Q: What does r2SCAN give for Ca2PdGa6 (C2/m)?
A: The heat of formation is -0.5 eV per atom.

Q: What does r2SCAN give for GaSe (P-6m2)?
A: The non-SOC r2SCAN band gap is 1.46 eV.
Measurements on GaSe (P-6m2) find a band gap of 2.0 eV (300 K).

Q: What does r²SCAN shifted to the HSE06 gap give for PbTiO3 (Imma)?
A: The computed blueshift of the absorption onset from the bandgap is 0.64 eV, the optical absorption edge at 10 μm⁻¹ (direct transitions only) is 3.87 eV, the direct contribution to the absorption coefficient at 589 nm is 0.00 per μm and the η$_{max}$ of an ideal 0.5 μm thick solar cell (direct transitions only) is 2.5 %.

Task: estimate the r²SCAN shifted to the HSE06 gap result for Ba$_{4}$PtO$_{6}$ (R-3c, #167).
Answer: optical absorption edge at 1 μm⁻¹ (direct transitions only) 3.69 eV, computed blueshift of the absorption onset from the bandgap 0.30 eV, optical absorption edge at 10 μm⁻¹ (direct transitions only) 4.76 eV, direct contribution to the absorption coefficient at 589 nm 0.00 per μm and η$_{max}$ of an ideal 0.5 μm thick solar cell (direct transitions only) 0.6 %

Task: estimate the r2SCAN result for Dion–Jacobson RbNaCa2Nb4O13.
Answer: heat of formation -2.9 eV per atom

Q: What does r²SCAN+U+rVV10 give for K$_{2}$VCl$_{6}$ (Pnnm, #58)?
A: The magnetic moment is 0.1 μB per atom.

Q: What does r2SCAN give for Sr$_{2}$MnPt$_{3}$Ga$_{4}$ (P-4m2, #115)?
A: The shortest Pt–Ga bond length is 2.55 Å, the shortest Mn–Ga bond length is 2.59 Å and the shortest Sr–Ga bond length is 3.30 Å.

Task: estimate the r²SCAN+rVV10 result for AgAsSe$_{2}$ (R-3, #148).
Answer: occupied Se 4p band center relative to the valence band maximum -3.04 eV

Task: estimate the r²SCAN+rVV10 result for Mg$_{2}$CdTeSe$_{2}$ (Cmc2$_{1}$, #36).
Answer: average QTAIM charge of Mg 1.64 e, average QTAIM charge of Cd 0.73 e, average QTAIM charge of Te -1.10 e and average QTAIM charge of Se -1.45 e

Q: What does r2SCAN give for Hf$_{2}$MoCu (Fm-3m, #225)?
A: The incompressibility is 156 GPa.

Task: estimate the r²SCAN+rVV10 result for ordered Hf$_{0.5}$Zr$_{0.5}$S$_{3}$ (Pm, #6).
Answer: Hf-site V$_{zz}$ -3.08 ×10²¹ V/m², hafnium electric field gradient (EFG) asymmetry parameter 0.20, size of the Hf NMR quadrupolar coupling C$_{Q}$ 251 MHz, highest-frequency Hf NQR line 53.6 MHz, Zr-site V$_{zz}$ 0.81 ×10²¹ V/m² and zirconium electric field gradient (EFG) asymmetry parameter 0.39

Task: estimate the r2SCAN result for CaTbCuSe$_{2}$S (Cmcm, #63).
Answer: c-axis hole effective mass 0.78 m_e, m*$_{h}$,a 0.93 m_e and hole mass along the b-axis 1.4 m_e

Q: What does r²SCAN+rVV10 give for Rb$_{3}$PbGe$_{2}$Cl$_{9}$ (P-3m1, #164)?
A: The Rb 4p orbital occupancy per atom is 6.0, the occupied Rb 4p band center relative to the valence band maximum is -11.70 eV, the Pb 6s orbital occupancy per atom is 1.9, the occupied Pb 6s band center relative to the valence band maximum is -7.84 eV, the Pb 6p orbital occupancy per atom is 1.4 and the Ge 4s orbital occupancy per atom is 1.9.

Q: What does r²SCAN shifted to the HSE06 gap + SOC give for Tl$_{3}$La$_{2}$BiSe$_{6}$ (C2/m, #12)?
A: The computed blueshift of the absorption onset from the bandgap is 0.76 eV, the optical absorption edge at 10 μm⁻¹ (direct transitions only) is 1.98 eV, the direct contribution to the absorption coefficient at 589 nm is 18 per μm and the η$_{max}$ of an ideal 0.5 μm thick solar cell (direct transitions only) is 13.3 %.

Q: What does r²SCAN+U+rVV10 give for CdCl2-type manganese dichloride?
A: The m* of holes parallel to the (001) plane is 1.9 m_e.

Task: estimate the r²SCAN shifted to the HSE06 gap result for CuBSeS (I2$_{1}$2$_{1}$2$_{1}$, #24).
Answer: computed blueshift of the absorption onset from the bandgap 0.53 eV, optical absorption edge at 10 μm⁻¹ (direct transitions only) 3.62 eV, direct contribution to the absorption coefficient at 589 nm 0.00 per μm and η$_{max}$ of an ideal 0.5 μm thick solar cell (direct transitions only) 3.3 %